Computed values

Task: estimate the r²SCAN result for cubic NiPd2O4 (No. 227).
Answer: enthalpy of formation -0.5 eV atom⁻¹

Task: estimate the GGA-PBE result for cubic InHf4S8 (No. 216).
Answer: enthalpy of formation -1.4 eV atom⁻¹

Q: What does r²SCAN give for triclinic AgCuF5 (No. 2)?
A: The enthalpy of formation is -1.5 eV atom⁻¹.

Q: What does r2SCAN+U give for monoclinic MnWICl4 (No. 5)?
A: The enthalpy of formation is -1.1 eV atom⁻¹.

Q: What does r²SCAN give for berdesinskiite (TiV2O5)?
A: The enthalpy of formation is -2.9 eV atom⁻¹.

Task: estimate the r²SCAN result for tetragonal Th2Ni3P4 (No. 115).
Answer: enthalpy of formation -1.1 eV atom⁻¹

Task: estimate the HSE result for monoclinic KSbB2O6 (No. 9).
Answer: enthalpy of formation -2.1 eV atom⁻¹

Task: estimate the GGA-PBE result for cubic Ce3InP (No. 221).
Answer: enthalpy of formation -0.6 eV atom⁻¹

Q: What does HSE give for rhombohedral Lu2AuS2F3 (No. 166)?
A: The enthalpy of formation is -2.7 eV atom⁻¹.

Task: estimate the GGA-PBE result for Rb2Mn3Cl12 (P-4).
Answer: enthalpy of formation -1.2 eV atom⁻¹

Task: estimate the r²SCAN result for CaAl2O(BO3)2 (R32).
Answer: enthalpy of formation -3.1 eV atom⁻¹

Q: What does r²SCAN give for double perovskite LiSm2IrO6?
A: The enthalpy of formation is -2.6 eV atom⁻¹.

Task: estimate the r²SCAN result for LaAlF6 (Fm-3m).
Answer: enthalpy of formation -4.1 eV atom⁻¹

Experiment gives BiS0.6Se0.4I (alloy, Pnma) a formation enthalpy of -111.6 kJ/mol (298 K, EMF of concentration cells).
Q: What does r2SCAN+D4 give for monoclinic Bi5Se2S3I5 (No. 8)?
A: The enthalpy of formation is -0.4 eV atom⁻¹.

Q: What does HSE06+D3 give for orthorhombic KSbS2 (No. 33)?
A: The enthalpy of formation is -0.8 eV atom⁻¹.

Task: estimate the r2SCAN+rVV10 result for triclinic BaZrSe3 (barium zirconium selenide) (No. 2).
Answer: enthalpy of formation -1.9 eV atom⁻¹

Task: estimate the r²SCAN result for LiPbCuO4 (Imma).
Answer: enthalpy of formation -1.1 eV atom⁻¹

Q: What does r2SCAN+U give for monoclinic LiMoF4 (No. 14)?
A: The enthalpy of formation is -2.9 eV atom⁻¹.

Q: What does r2SCAN+rVV10 give for hexagonal CaPd3As2 (No. 191)?
A: The enthalpy of formation is -0.6 eV atom⁻¹.

Experiment gives Si2ON2 (Cmc21) a formation enthalpy of -888 kJ/mol (powder, 298.15 K, Knudsen-cell mass spectrometry).
Task: estimate the r²SCAN result for tetragonal Si2ON2 (disilicon dinitride oxide) (No. 87) (no spin).
Answer: enthalpy of formation -1.8 eV atom⁻¹

Q: What does r²SCAN give for orthorhombic Lu2CuFeO5 (No. 31)?
A: The enthalpy of formation is -2.7 eV atom⁻¹.

Task: estimate the r²SCAN result for tetragonal ZrFe4Co8 (No. 139).
Answer: enthalpy of formation -0.1 eV atom⁻¹

Q: What does r²SCAN give for cubic MgZrF6 (magnesium hexafluorozirconate) (No. 201)?
A: The enthalpy of formation is -4.0 eV atom⁻¹.

Task: estimate the r²SCAN result for rhombohedral AgCo3CrSe5 (No. 160).
Answer: enthalpy of formation -0.4 eV atom⁻¹